First-principles data

crystal, space group, system, theory, remark, result, experiment
monoclinic GeSi3, Cm, under uniaxial strain of +1.5% in the [100] direction, PBEsol, -, first-shell Si bond distance (max.) 2.434 angstrom; mean transverse strain ε_trans -0.316 %, -
R8 Sn, -, -, PBE, -, density of states within about 0.2 eV of the Fermi energy 0.200 states/eV per atom, -
cubic Ge2SnZrO6, Fm-3m, -, LDA, doubtful: it includes the strain energy of another functional's geometry, formation energy per atom -1.88 eV per atom, -
orthorhombic TiHfPb2O6, Pmm2, "+1% biaxial strain parallel to (001), zero out-of-plane strain", PBE, -, strain energy 2.752 meV atom⁻¹; mean in-plane stress σ∥ (positive = tensile) 3.047 GPa, -
rhombohedral CeBaO2F2, R3m, -1% (10-10) biaxial strain, PBE, -, atomic volume 16.8 Å^3/atom, -
Ba2HfCrO6, P4/mmm, -, LDA, -, net magnetization 0.20 Bohr magnetons per atom, -
orthorhombic In3Sb, Pmm2, -, LDA, -, density of states within about 0.2 eV of the Fermi energy 0.428 states/eV per atom; avg. Fermi velocity vF 8.885 10⁵ m/s, -
orthorhombic WNbO4, Cmmm, -, PBE, -, atomic volume 11.6 Å^3/atom, -
rhombohedral Mn2NF, R-3m, -, MACE-MPA-0 (machine-learned potential), not the ground state, atomic volume 14.8 Å^3/atom, -
hexagonal BiMg2, P6/mmm, -, PBE, -, mass per unit volume 5.421 g cm⁻³; mean nearest-neighbour (NN) spacing 3.107 angstrom; a 5.105 angstrom; cell parameter along the c axis 3.497 angstrom; Mg-site bond length averaged over the 11 nearest neighbours 3.309 angstrom, -
rhombohedral CdMgS2, R-3m, -, PBE, without LO-TO splitting, top zone-centre optical mode 273 1/cm, -
trigonal W2Ta2Se5Te3, P3m1, "+4.5% biaxial strain parallel to (0001), zero out-of-plane strain", rev-vdW-DF2, -, strain energy 49.47 meV atom⁻¹; mean in-plane stress σ∥ (positive = tensile) 7.080 GPa, -
PdPt, Fd-3m, -, EAM (force field), -, atomic volume 14.7 Å^3/atom, -
orthorhombic AlPO4, Pnma, -, LDA, -, atomic volume 9.6 Å^3/atom, "AlPO4 (P3221): volume = 12.88 Å³/atom (298 K, diffraction)"
orthorhombic CoFe4, Fmmm, under uniaxial strain of -1% in the [010] direction, MEAM (force field), -, atomic volume 11.6 Å^3/atom, -
KBiZr2O6, C2/m, -, PBE, -, atomic volume 18.7 Å^3/atom, -